Computed values

DFT-PBE gives monoclinic ZnAl$_6$SiN$_8$ (space group Pm) ((010)-plane biaxial strain: +0.75%) an ε$_s$ of 9.3.
DFT-PBEsol predicts that monoclinic ordered YSc$_{0.5}$In$_{0.5}$N$_2$ (space group P2/m) ((001)-plane biaxial strain: -2.4%) (remark: doubtful) has an ε$_s$ of 52.1.
DFT-PBEsol predicts that monoclinic Sc$_3$BAlN$_5$ (space group Cm) (remark: doubtful) has an ε$_s$ of 38.1.
DFT-PBEsol predicts that cubic NaAsF$_6$ (space group Fm-3m) has an ε$_s$ of 3.5.
DFT-PBE predicts that trigonal ordered CdS$_{0.5}$Se$_{0.5}$ (space group P3m1) ((0001)-plane biaxial strain: -1.2%) (remark: doubtful) has an ε$_s$ of 10.8.
PBE+D3(BJ) gives monoclinic ScAgBr$_4$ (space group P2/m) an ε$_s$ of 9.4.
DFT-PBE gives wurtzite BeTe (space group P6$_3$mc) (-3.6% (0001) biaxial strain, out-of-plane dimension fixed) an ε$_s$ of 8.3.
DFT-PBE predicts that monoclinic YInB$_2$N$_4$ (space group Cm) (remark: doubtful) has an ε$_s$ of 12.8.
DFT-PBE predicts that rhombohedral ordered Sc$_{0.5}$Al$_{0.5}$N (space group R3m) has an ε$_s$ of 11.4.
DFT-r2SCAN gives cubic Na$_2$O (space group Fm-3m) an ε$_s$ of 6.5. In experiments on it, the static permittivity is 15 (at 450 MHz).
DFT-r2SCAN gives trigonal Ag$_3$ClBr$_2$ (space group P-3m1) an ε$_s$ of 12.0.
DFT-r2SCAN predicts that tetragonal ordered MgSn$_{0.5}$Si$_{0.5}$N$_2$ (space group I-4) has an ε$_s$ of 8.9.
DFT-PBEsol predicts that trigonal Mg$_2$ZnO$_3$ (space group P-3m1) ((11-20)-plane biaxial strain: +1%) has an ε$_s$ of 14.9.
DFT-PBEsol gives tetragonal BaLiTeF (space group P4/nmm) an ε$_s$ of 11.1.
DFT-PBEsol gives SrSnS2 (space group P21/c) (on the lattice of BaSnS2) an ε$_s$ of 18.8.
DFT-PBE gives 4H-SiC (space group P6$_3$mc) ((0001)-plane biaxial strain: +3.6%) an ε$_s$ of 11.0. Experimentally, unstrained SiC (4H, P63mc) has a static permittivity of 9.8 (300 K).
DFT-r2SCAN predicts that Mg2SnS3 (space group Immm) has an ε$_s$ of 69.1.
PBE+D3(BJ) predicts that monoclinic W$_3$S$_5$Se (space group Cm) (+3% (001) biaxial strain, out-of-plane dimension fixed) (remark: doubtful) has an ε$_s$ of 12.3.
DFT-PBEsol gives cubic SrSe (space group Fm-3m) (at the lattice parameters of CaSe) an ε$_s$ of 10.0.
PW91 predicts that cubic ordered Sc$_{0.25}$Al$_{0.75}$N (space group Pm-3m) (at p = 12 GPa) has an ε$_s$ of 30.2. Experiment gives Sc0.25Al0.75N (alloy, wurtzite, P63mc) a static permittivity of 22 (film, along c, 300 K, capacitance-voltage).
PBE+D3(BJ) gives 1T-SnSe2 (space group P-3m1) (remark: doubtful) an ε$_s$ of 22.1. In experiments on SnSe2 (P-3m1), the static permittivity is 23.2 (in the basal plane, infrared reflectivity).
DFT-PBEsol predicts that SrLaGaO4 (space group I4mm) (-1% uniaxial strain along [110]) has an ε$_s$ of 30.9. Experimentally, unstrained SrLaGaO4 (I4/mmm) has a static permittivity of 22.
DFT-PBEsol predicts that anatase TiO$_2$ (space group I4$_1$/amd) ((001)-plane biaxial strain: +3%) (remark: doubtful) has an ε$_s$ of 173.8. In experiments on unstrained TiO2 (anatase, I41/amd), the static permittivity is 31 (average over directions).
PBE+D3(BJ) predicts that tetragonal BiYO$_2$Te (space group I4mm) has an ε$_s$ of 47.6.
DFT-PBE gives tetragonal PbTiO$_2$S (space group P4mm) (at p = 5 GPa) (remark: doubtful) an ε$_s$ of 60.6.
DFT-PBEsol gives cubic Mg$_4$HfSiO$_8$ (space group F-43m) an ε$_s$ of 9.6.
DFT-PBEsol predicts that t-HfO$_2$ ((001)-plane biaxial strain: -1%) (remark: doubtful) has an ε$_s$ of 45.1. Experimentally, HfO2 (phase not stated) has a static permittivity of 25 (gate dielectric).
DFT-PBE gives tetragonal Li$_2$CdSiS$_4$ (space group I-4) (-3% axial strain along [001] at fixed cross-section) an ε$_s$ of 7.8.
PBE+D3(BJ) gives InGaS2 (space group P-6m2) (-1.5% uniaxial strain along [0001]) (remark: doubtful) an ε$_s$ of 9.7.
DFT-PBE predicts that tetragonal NaAgO (space group I4/mmm) has an ε$_s$ of 6.7.
DFT-PBE gives trigonal ordered Mg$_{0.25}$Zn$_{0.75}$O (space group P3m1) (-2% strain applied along the [0001] axis) (remark: doubtful) an ε$_s$ of 9.1.
DFT-PBE gives rutile MgF2 (space group P42/mnm) (+3% biaxial strain in the (001) plane, other dimensions held) an ε$_s$ of 6.0. In the lab, unstrained MgF2 (P42/mnm) shows a static permittivity of 5.5.